Computed values

AlB2-type chromium diboride [P6/mmm] by LDA (VWN) → calculated bandgap energy 0.00 eV [experimental value: band gap 0 eV (a metal, no gap)]
In4Rh2IrBa [R-3m], +4.5% (11-20) biaxial strain by LDA → density of states N(E) averaged over approximately EF ± 0.2 eV 0.578 states/eV per atom
Zn5Ag [P4/mmm] by GGA-PBEsol (remark: without LO-TO splitting) → ω_max(Γ) 185 cm-1
TiBi2FeO6 [R-3], -3% biaxial strain in the (0001) plane by GGA-PBEsol → density of states N(E) averaged over approximately EF ± 0.2 eV 0.424 states/eV per atom, spin polarization around the Fermi energy -98.49 %, maximum atom-resolved spin moment 3.565 Bohr magnetons, strain energy per atom 19.22 meV per atom, mean in-plane stress (negative in compression) -8.244 GPa
SnMgLi2Se4 [I-4] by GGA-PBEsol → me* 0.28 mₑ
PtCoBr6 [C2/m], (110)-layered antiferromagnetic order by r²SCAN → net spin moment 0.00 μB/atom
Ba3CaS4 [Pmma] by HSE → calculated bandgap energy 3.14 eV
HoNaO2 [C2/m], P2/m-type order, 50% pairs of dissimilar atoms by GGA-PBEsol → net spin moment 1.00 μB/atom
C15 Co2Nb [Fd-3m] by r2SCAN-L → average volume per atom 12.5 Å3/atom [experimental value: volume 12.95 Å³/atom (diffraction)]
Sc2YTe3 [P-3m1] by MACE-MPA-0 (machine-learned potential) (remark: without LO-TO splitting) → ω_max(Γ) 172 cm-1
Y3ScGa2Se6 [Cm], -0.8% biaxial strain in the (100) plane by HSE → calculated bandgap energy 0.00 eV
InPd [Pm-3m], +3% (111) biaxial strain by GW (G₀W₀@PBE) → calculated bandgap energy 0.00 eV [experimental value: unstrained InPd (B2, Pm-3m): band gap 0 eV (a metal, no gap)]
AuIn2 [Fm-3m], +1.5% uniaxial strain along [111] by r²SCAN → lattice constant a 6.582 Å, crystal density 9.941 g cm⁻³, average nearest-neighbour interatomic distance 2.845 Å, smallest first-neighbour distance of indium 2.845 Å, longest In–X distance (X = first-shell neighbor) 2.866 Å, mean transverse normal strain -0.614 % [experimental value: unstrained AuIn2 (Fm-3m): density 10.3 g/cm³; unstrained AuIn2 (fluorite type, Fm-3m): a = 6.515 Å]
Zn3SeTe2 [C222], +0.75% biaxial strain in the (001) plane by MACE-MPA-0 (machine-learned potential) → strain energy per atom 0.609 meV per atom, mean in-plane stress (negative in compression) 0.519 GPa
vacancy-ordered double perovskite Rb2PtCl6 [Fm-3m], -0.5% biaxial strain in the (001) plane by r²SCAN → average volume per atom 27.5 Å3/atom [experimental value: unstrained Rb2PtCl6 (Fm-3m): volume 26.81 Å³/atom (diffraction)]
CdZnCsBO3Cl2 [R3] by DD-r2SCANH → calculated bandgap energy 7.08 eV